Calculated properties

* cubic CsNbI₆ (space group F4̄3m): r2SCAN hole complexity factor at 600 K and p = 10²¹ cm⁻³ 2.7
* orthorhombic CuHgSeCl (space group Pmc2₁): r²SCAN+D4 smallest energy separation to the next band among states near the valence band maximum 0.01 eV, minimum eigenvalue of the hole effective-mass tensor 0.47 m₀, effective hole mass mh* along the direction of largest mass 23.96 m₀, energy separation between the highest and second-highest valence bands at the VBM k-point 0.19 eV, in-plane hole effective mass anisotropy (max/min) 6.3, mh* (lightest in-plane direction) 0.47 m₀
* orthorhombic Sr₃(CN₂)F₄ (space group Cmmm): r2SCAN ρ_calc 3.85 g cm⁻³, crystal binding energy relative to isolated atoms 5.46 eV/atom
* cubic ZrOSe (space group P2₁3), temperature: 300: Boltzmann equation in PET-OMAD (on a structure that the potential relaxed and DFT didn't) directionally averaged lattice contribution to the thermal conductivity at 300 K (MLFF + BTE) 7.10 W/mK, κph at 300 K along the most thermally conductive direction, from the BTE using a machine learning potential (MLP) 7.10 W/mK, MLIP-BTE phonon thermal conductivity at 300 K, minimised over all directions 7.10 W/mK, lattice thermal conductivity anisotropy ratio κ_max/κ_min at 300 K (BTE, machine-learned potential) 1.00, mean phonon thermal conductivity κph at 300 K for isotopically pure material (Boltzmann transport, machine-learned force field) 7.30 W/mK, mode-averaged relative phonon linewidth ⟨Γ/ω⟩ (MLFF + BTE, 300 K) 0.7 %
* Li3MgPb4 (space group Im-3m): isotropic Eliashberg theory in r²SCAN superconducting Tc within the isotropic approximation to Eliashberg theory 3.2 K
* SrHCl (space group P4/nmm): r2SCAN atomic volume 20 Å³ per atom; vs expt.: volume = 19.50 Å³/atom (diffraction)
* monoclinic Cs₂ZrSnTe₄ (space group P2/m): r²SCAN+rVV10 ρ_calc 5.44 g cm⁻³, ΔE vs. competing phases 21 meV atom⁻¹, crystal binding energy relative to isolated atoms 3.63 eV/atom, DOS at EF 0.03 per eV per atom
* hexagonal LiBa₂AgAs₂ (space group P6̄m2): PBE formation energy from the elements -0.9 eV/atom
* tetragonal Cu₂Sb (space group I4/mmm): PBEsol e-ph-limited resistivity at 300 K, minimised over current direction 10.45 micro-ohm cm, resistivity anisotropy ρ_max/ρ_min 1.34, phonon-limited electrical resistivity at 77 K from the Ziman formula 2.24 micro-ohm cm, temperature coefficient of the phonon-limited resistivity at 300 K 0.35 % per K, Drude relaxation time at 300 K 9.1 fs, PBEsol plasma energy 6.88 eV
* rhombohedral Rb₃MoO₃F₃ (space group R3): r2SCAN calculated Eg 4.4 eV
* orthorhombic Y₂P₄O₁₃ (space group C222₁): r2SCAN ρ_calc 3.23 g cm⁻³, ΔE vs. competing phases 7 meV atom⁻¹, crystal binding energy relative to isolated atoms 6.00 eV/atom
* α-P₄S₄: HSE06 calculated Eg 2.9 eV
* hexagonal ScReSi (space group P6̄2m): PBE atomic volume 16 Å³ per atom
* Ca4TiN4 (space group P-1): PBEsol ρ_calc 3.18 g cm⁻³
* monoclinic Hg₃Ga₂Te₅Br₂ (space group C2): r²SCAN+rVV10 atomic volume 33 Å³ per atom
* rhombohedral Pd₃PbSnS₂ (space group R3̄m): r2SCAN ρ_calc 8.25 g cm⁻³, crystal binding energy relative to isolated atoms 3.94 eV/atom, DOS at EF 0.249 per eV per atom
* PbPtI6 (space group P312): HSE06 calculated Eg 1.2 eV
* cubic TbPo (space group Fm3̄m): r2SCAN atomic volume 32 Å³ per atom; vs expt.: volume = 30.58 Å³/atom (diffraction)
* YZnPS (space group P3m1): GW (G0W0@r²SCAN) calculated Eg 2.0 eV
* orthorhombic BaMg₂Se₂S (space group Cmc2₁): r2SCAN εs 9
* orthorhombic LiFe₂O₃ (space group Immm): r2SCAN formation energy from the elements -1.7 eV/atom
* Li6BaZn2 (space group P4/mmm): PBEsol DOS at EF 0.67 per eV per atom
* pyrite-type RhTe₂: r2SCAN net magnetization 0.0 μ_B/atom
* tetragonal Li₂PtSi (space group P4₂/mmc): r2SCAN formation energy from the elements -0.7 eV/atom